{"formula": "Li2BeSnTe4", "sg": "Pc, #7", "xc": "r2SCAN+rVV10", "enthalpy of formation [eV per atom]": -0.62}
{"formula": "NaTaSiO5", "sg": "C2/c", "xc": "HSE06+D3", "enthalpy of formation [eV per atom]": -2.85}
{"formula": "ammoniated mercury", "sg": "Pmma, #51", "xc": "rev-vdW-DF2", "enthalpy of formation [eV per atom]": -0.38}
{"formula": "MoO3", "sg": "I23", "xc": "r2SCAN+U", "enthalpy of formation [eV per atom]": -1.90, "observed": "MoO3 (Pnma): formation enthalpy = -745.3 kJ/mol (298 K, Kubaschewski thermochemical tables)"}
{"formula": "Sr3RhH4O", "sg": "P4/mmm, #123", "xc": "r2SCAN+rVV10", "enthalpy of formation [eV per atom]": -1.04}
{"formula": "NaLiB2C2", "sg": "P-6m2, #187", "xc": "r2SCAN", "enthalpy of formation [eV per atom]": -0.28}
{"formula": "BeB2Se4", "sg": "I-4, #82", "xc": "r2SCAN+rVV10", "enthalpy of formation [eV per atom]": -0.38}
{"formula": "W2Si3As3Se4", "sg": "P-6", "xc": "r2SCAN+D4", "enthalpy of formation [eV per atom]": -0.34}
{"formula": "tetraarsenic trisulfide", "sg": "P6_3mc, #186", "xc": "r2SCAN+rVV10", "enthalpy of formation [eV per atom]": -0.08}
{"formula": "SrOs2Si2", "sg": "I4/mmm", "xc": "r2SCAN", "enthalpy of formation [eV per atom]": -0.53}
{"formula": "ZnSi2", "sg": "P63/mmc", "xc": "r2SCAN+D4", "enthalpy of formation [eV per atom]": 0.30}
{"formula": "Ca2Pd2Sn", "sg": "C2/c, #15", "xc": "r2SCAN", "enthalpy of formation [eV per atom]": -0.82}
{"formula": "Sc3B4O", "sg": "R-3m, #166", "xc": "r2SCAN", "enthalpy of formation [eV per atom]": -1.51}
{"formula": "LiGe3As3", "sg": "C2/m, #12", "xc": "r2SCAN+rVV10", "enthalpy of formation [eV per atom]": -0.17}
{"formula": "lead lutetium tantalate", "sg": "R3, #146", "xc": "HSE06", "enthalpy of formation [eV per atom]": -2.40}
{"formula": "ZnNi3O5", "sg": "Pbcm, #57", "xc": "r2SCAN+U", "enthalpy of formation [eV per atom]": -1.13}